First-principles data

crystal, space group, case, method, remark, result, expt.
Zr2N2S, P63/mmc, "neutral Zr vacancy, 40-atom cell", DFT-PBEsol, doubtful, net spin magnetisation per cell 1.922 Bohr magnetons, -
W2SeTe3, P3m1, "neutral W vacancy (next to 3 Se and 3 Te), 24-atom cell", DFT-PBE, -, net spin magnetisation per cell 0.003 Bohr magnetons; maximum local spin moment 0.001 Bohr magnetons, -
D019 ZrNi₃, P6₃/mmc, "neutral Zr-on-Ni antisite (Zr_Ni), 24-atom cell, Ni-rich", DFT (LDA), doubtful: it includes the strain energy of another functional's geometry, ΔE_f 3.49 eV, -
Mg2Si, Fm-3m, "(110) surface, 4.5 Å film", RPBE, -, E_vac − E_VBM 3.68 eV, -
cristobalite SiO₂, P4₁2₁2, "(1 0 0) slab, 10.1 Å film", PW91, -, electron affinity 5.25 eV, SiO2 (phase not stated): electron affinity = 0.9 eV
CoNi₂Cu₂, I4/mmm, "(1 1 0) slab, 5.2 Å film", DFT-PBEsol, -, nearest-neighbor distance averaged over all atoms 2.410 Å; geometric slab thickness excluding atomic radii 3.491 Å; shortest interatomic distance 2.349 Å, -
ZnSiN2, R3m, "(11-20) surface, 9.2 Å film", HSE06@PBE, -, E_vac − E_VBM 6.41 eV, -
YF₃, P3̄m1, "(101̄0) slab, 17.0 Å film", PET-OMAD-S (machine-learned potential), -, specific surface energy 0.40 J/m², -
Cu2InScO4, P-3m1, "(11-20) surface, 6.5 Å film", SevenNet-l3i5 (machine-learned potential), -, specific surface energy 0.79 J/m², -
zincblende CdS, -, "(1 1 0) slab, 10.3 Å film", WC, doubtful: it includes the strain energy of another functional's geometry, specific surface energy 0.51 J/m², -
CsSrBr₃, Pnma, "(1 0 0) slab, 16.8 Å film", DFT-PBEsol, -, computed lowest direct bandgap 4.119 eV, -
ordered Zr₀.₅Ti₀.₅Si, Pmn2₁, -, DFT-PBE, -, DOS within ~0.2 eV of E_F 0.300 states/eV per atom, -
PbZnO₂, P2₁/m, "(0 1 0) slab, 9.2 Å film", HSE06+D3(BJ), "doubtful: the cells may differ in a second way, such as a distortion that only some of them made, so their differences needn't come from the stated change", computed bandgap energy 3.57 eV, -
BaAg₂S₂, P3̄m1, "(112̄0) slab, 8.8 Å film", HSE06@PBE, -, E_vac − E_VBM 4.85 eV, -
RuB₂, Pmmn, "(1 0 0) slab, 10.0 Å film", DFT (r2SCAN), -, DOS within ~0.2 eV of E_F 0.266 states/eV per atom, -
TiC, P6₃/mmc, "(0001) slab, 17.2 Å film", PW91, doubtful: it includes the strain energy of another functional's geometry, specific surface energy 1.75 J/m², TiC (Fm-3m): mean surface energy = 1.19 J/m² (face)
Cs₂ZrPAs, Immm, "(1 0 0) slab, 10.3 Å film", DFT-PBE, -, specific surface energy 0.20 J/m², -
ZrSSe, P1, "Zr-site Al (Al_Zr) (next to 3 S and 3 Se), 1 in 12", rVV10, -, unit-cell edge length a 6.495 Å; b-axis length 7.074 Å; c lattice constant 7.062 Å; average bond length at the dopant site (6 nearest neighbors) 2.556 Å; relative change in volume per atom -1.364 %, -
GeSi7, P3m1, -, DFT-PBEsol, -, unit-cell edge length a 3.852 Å; c lattice constant 12.72 Å, -
HP3-SiS₂, -, "(1 1 0) slab, 7.8 Å film", DFT-PBE, -, electron affinity 4.39 eV, -
Ta₂HfAlC₂, P6̄m2, "Al-site Ga (Ga_Al) (next to 6 Al and 6 Ta), 1 in 6", DFT-PBE, -, substitution energy 0.01 eV, -
ScAuGe, P63mc, -, DFT-PBEsol, -, cell volume per atom 18.3 Å3/atom, volume = 18.34 Å³/atom (diffraction)
Ti2NbVO8, P1, "neutral H interstitial, 36-atom cell", DFT (LDA), "doubtful: the moment doesn't fit the electron count, so bands are partly filled on this k-mesh", net spin magnetisation per cell 6.842 Bohr magnetons; maximum local spin moment 1.284 Bohr magnetons, -
Cs₂AgInCl₆ double perovskite, -, "Cl-site Se (Se_Cl), 16.7% Se", SCAN, -, net spin magnetisation per cell 0.994 Bohr magnetons; maximum local spin moment 0.358 Bohr magnetons, -
Sn₆Ge₃PbSi₂, C2, "(1 0 0) slab, 6.6 Å film", DFT-PBE, -, nearest-neighbor distance averaged over all atoms 2.709 Å; geometric slab thickness excluding atomic radii 5.222 Å; shortest interatomic distance 2.654 Å, -
epsilon-FeSi, -, -, SCAN, doubtful: it includes the strain energy of another functional's geometry, E_f -0.40 eV/atom, formation enthalpy = -78.5 kJ/mol (298 K)
AuSb₂, Pa3̄, -, DFT-PBEsol, -, DOS within ~0.4 eV of E_F 0.435 states/eV per atom, -
rocksalt HfC, Fm3̄m, "(0 0 1) slab, 7.0 Å film", DFT-PBE, -, nearest-neighbor distance averaged over all atoms 2.273 Å; geometric slab thickness excluding atomic radii 4.626 Å; shortest interatomic distance 2.234 Å, -
Li₂TaNbO₆, R3, -, TPSS, doubtful: it includes the strain energy of another functional's geometry, "E_mix (ref. LiNbO₃ and LiTaO₃, both R3c) 1.063 meV atom⁻¹", -
HfWCN, P3m1, -, DFT-PBEsol, -, DOS within ~0.4 eV of E_F 0.375 states/eV per atom, -
Bi₃Sb, Cm, "(0 1 0) slab, 9.1 Å film", DFT-PBE, -, nearest-neighbor distance averaged over all atoms 3.024 Å; geometric slab thickness excluding atomic radii 7.300 Å; shortest interatomic distance 2.990 Å, -
B4N2AsP, P1, -, PET-OMAD-S (machine-learned potential), doubtful: it includes the strain energy of another functional's geometry, "E_mix (ref. B₂NP and B₂NAs, both Cm) 5.850 meV atom⁻¹", -